formula, space group, case, theory, remark, result, experiment
cubic SrTiO3, Pm-3m, -, r2SCAN, -, electronic permittivity by r2SCAN 5.64, "electronic permittivity 5.1 (cubic perovskite, single crystal, ellipsometry)"
Cu2ThUN2Se2, Pmma, -, HSE06, -, calculated band gap 1.74 eV, -
Pt8Ti8Si7Sb, F-43m, -, PBEsol, -, shear modulus 70 GPa; Young's modulus 185 GPa, -
silver aluminum telluride, I-42d, "(110) surface, slab: large", the study of adsorption in HSE06+D4 (starting from r2SCAN+rVV10's structures), -, adsorption energy of CO by HSE06+D4 -0.60 eV, -
HfRaTe3, Cmcm, -, r2SCAN+rVV10, -, volume 34.5 Å³/atom, -
hexagonal perovskite Ta4Ba5O15, -, "(0001) surface, slab: large", the study of adsorption in HSE06 (starting from r2SCAN's structures), at this coverage, adsorption energy of OH by HSE06 2.83 eV, -
Ta2FeIrGeSb, Pmn21, "(101) surface, no spin", r2SCAN+rVV10, may be polar, surface energy 2.41 J/m2, -
HfZr3Sn4O12, P1, -, r2SCAN, -, bulk modulus 61 GPa, -
Mo2TaGaTe3, P2_1/m, -, r2SCAN+rVV10, -, volume 24.8 Å³/atom, -
Mo4Cu2O13, P-1, -, r2SCAN, -, shear modulus 20 GPa; Young's modulus 52 GPa, -
Li4Sb, I4/m, -, r2SCAN+rVV10, -, energy of formation -0.49 eV/atom, -
BiPb2Sr, P4/mmm, (111) surface, r2SCAN+rVV10, -, work function 3.42 eV, -